crystal & space group & system & measured & theory & remark & result \\
\hline
RbFe(CO3)2 & #148 & - & - & r²SCAN+U & - & density 3.32 g/cm^3; decomposition energy (negative if stable) -69 meV atom⁻¹ \\
Mn3IrSi & #198 & - & ordered moment 2.97 μB (for Mn, 10 K, neutron powder diffraction) & DFT-r2SCAN & the magnetic order is undecided & site magnetic moment (max.) 3.78 μB; magnetization 0.57 T; abs((N_↑ − N_↓)/(N_↑ + N_↓)) at E_F 27 %; energy of the lowest non-ferromagnetic order relative to the ferromagnetic state -82 meV per magnetic atom \\
HfFeGaH & #129 & - & - & DFT-PBEsol & - & magnetic moment per atom 0.51 μ_B/atom \\
Li2IrTeSe5 & #11 & - & - & r²SCAN+rVV10 & - & density 5.66 g/cm^3; decomposition energy (negative if stable) 36 meV atom⁻¹; cohesive energy of the solid 3.58 eV atom⁻¹ \\
Cr2MnGe & P4/mmm & - & - & DFT-r2SCAN & - & formation energy per atom -0.03 eV atom⁻¹ \\
CuBeO2 (201) surface & #131 & - & - & DFT-r2SCAN & may be polar & γ_surf 1.36 J/m^2 \\
Ba4La2HfTi5H6O12 & P-3m1 & - & - & DFT-r2SCAN & - & site magnetic moment (max.) 0.63 μB; magnetization 0.00 T; abs((N_↑ − N_↓)/(N_↑ + N_↓)) at E_F 0.00 % \\
Ag4NiTe4 & #11 & - & - & r²SCAN+rVV10 & - & density 8.24 g/cm^3; decomposition energy (negative if stable) 57 meV atom⁻¹; cohesive energy of the solid 3.15 eV atom⁻¹; N(E_F) 0.26 per eV per atom \\
AuGaHfO3 & #2 & - & - & DFT-r2SCAN & - & formation energy per atom -2.44 eV atom⁻¹ \\
SrMg2Sb2 & #164 & - & - & AFQMC on cohesion (with the RPA's size correction) & - & atomisation energy per atom calculated with AFQMC 3.03 eV atom⁻¹; fraction of the cohesive energy due to electron correlation 42 % \\
CoThCl6 & #15 & - & - & r²SCAN+U+rVV10 & the magnetic order is undecided & magnetic moment per atom 0.38 μ_B/atom \\
Ca3MoO5 & #12 & - & - & DFT-r2SCAN & - & magnetic moment per atom 0.00 μ_B/atom \\
Mn2GaN & #194 & double counting: following, bands: r2scan, kelvin: 600 & - & r²SCAN+DMFT at 600 K & - & proportion of states on the magnetic ions at the poorer edge of the DMFT band gap, defined as 0 if the gap is absent or set by a broad band 0.00 % \\
K2SiB6As & R-3m & - & - & DFT-r2SCAN & - & shear modulus 41.3 GPa; Young's modulus (Y) 99.8 GPa \\
MnWO4(SeO3) & #147 & - & - & r²SCAN+U+rVV10 & the magnetic order is undecided & site magnetic moment (max.) 2.73 μB; magnetization 0.28 T; energy of the lowest non-ferromagnetic order relative to the ferromagnetic state 0.0 meV per magnetic atom \\
RuSiO4 & #4 & - & - & DFT-r2SCAN & - & volume per atom 11.3 A^3/atom \\